Calculated properties

orthorhombic TaW$_{2}$MoP$_{4}$ [Amm2, No. 38] was studied in PBEsol, where its calculated energy band gap equals 0.0 eV. Within SevenNet-0+D3(BJ) (machine-learned potential), monoclinic ScB$_{7}$N$_{8}$ [Cm, No. 8] (under uniaxial strain of +3% in the [010] direction, other dimensions fixed) is found to have an E$_{strained}$ − E$_{unstrained}$ of 15.97 meV per atom and a σ (uniaxial, tension positive) of 17.86 GPa. Within PBE, tetragonal ordered Sc$_{0.75}$Ga$_{0.25}$N [P4/mmm, No. 123] is found to have a Hill shear modulus of 139.8 GPa, an E$_{Hill}$ of 338.6 GPa, an elastic constant C$_{11}$ of 398.0 GPa, an elastic constant C$_{12}$ of 61.71 GPa and an elastic constant C$_{13}$ of 123.4 GPa. monoclinic Hf$_{3}$IrSi$_{4}$ [Pm, No. 6] was studied in PBEsol, where its DOS near E$_{F}$ (about ±0.2 eV) equals 0.380 states/eV per atom. In experiments on MgNb2O6 (Pbcn), the volume is 11.31 Å³/atom (diffraction). Within SevenNet-0 (machine-learned potential), tetragonal magnesium niobate (MgNb$_{2}$O$_{6}$) [P4$_{2}$/mnm, No. 136] is found to have a volume per atom of 12 A^3/atom. tetragonal Sr$_{3}$ZrTi$_{2}$O$_{9}$ [P4/mmm, No. 123] was studied in PBE, where its CBM effective mass equals 0.66 m₀. trigonal Ta$_{3}$Zr$_{2}$CrN$_{6}$ [P3m1, No. 156] was studied in PET-OMat-S (machine-learned potential), where its wavenumber of the lowest-lying optical phonon at the Brillouin zone centre (negative if imaginary) equals 63.85 1/cm. orthorhombic AlB$_{2}$N$_{3}$ [Cmc2$_{1}$, No. 36] ((010) in-plane biaxial strain of +0.8%) was studied in r2SCAN, where its a equals 2.745 angstrom, its cell length b equals 14.55 angstrom, its lattice constant c equals 4.397 angstrom, its theoretical density equals 3.426 g/cc, its mean NN distance equals 1.609 angstrom and its minimum first-shell distance around B equals 1.557 angstrom. Within PET-OMat-S (machine-learned potential), AgNiCu2Al4 [Pmmm] is found to have a Hill shear modulus of 33.38 GPa, an E$_{Hill}$ of 91.52 GPa, a Poisson's ratio (Voigt–Reuss–Hill average) of 0.371, a polycrystalline longitudinal sound velocity of 5.184 km/s, a transverse acoustic velocity v$_{T}$ in polycrystalline form of 2.348 km/s and a Debye temperature derived from elastic moduli of 328.8 K. Within PBE, tetragonal manganese distannide (MnSn$_{2}$) [I4/mcm, No. 140] is found to have a net spin moment of 0.7 Bohr magnetons per atom. trigonal Mg$_{6}$S$_{2}$Se$_{3}$Te [P3m1, No. 156] was studied in r2SCAN, where its directionally averaged hole effective mass (harmonic mean) equals 0.509 m₀. SnSi2C3 [P3m1] was studied in rev-vdW-DF2, where its theoretical density equals 4.604 g/cc, its mean NN distance equals 1.885 angstrom, its a equals 2.871 angstrom, its lattice constant c equals 10.66 angstrom and its average distance from the Sn site to the atoms in its nearest-neighbour shell equals 2.282 angstrom. tetragonal PtZnAl$_{4}$ [I422, No. 97] (+0.8% axial strain in the [001] direction) was studied in PBEsol, where its DOS near E$_{F}$ (about ±0.2 eV) equals 0.350 states/eV per atom. monoclinic MnFePd$_{3}$Pt$_{3}$ [P2/m, No. 10] (using the MnFePd$_{3}$Ni$_{3}$ cell parameters) was studied in PBEsol, where its mean NN distance equals 2.583 angstrom and its Pt-site bond length averaged over the 12 nearest neighbours equals 2.607 angstrom. Within PET-OMat-S (machine-learned potential), CuPTe₂ [R3̄m, rhombohedral] is found to have an incompressibility of 68 GPa. Within PBE, orthorhombic K$_{3}$RbSeTe$_{4}$ [Imm2, No. 44] is found to have an a of 10.30 angstrom, a cell length b of 10.37 angstrom, a lattice constant c of 14.63 angstrom, a theoretical density of 3.367 g/cc, a mean NN distance of 3.084 angstrom and a minimum first-shell distance around Rb of 3.535 angstrom.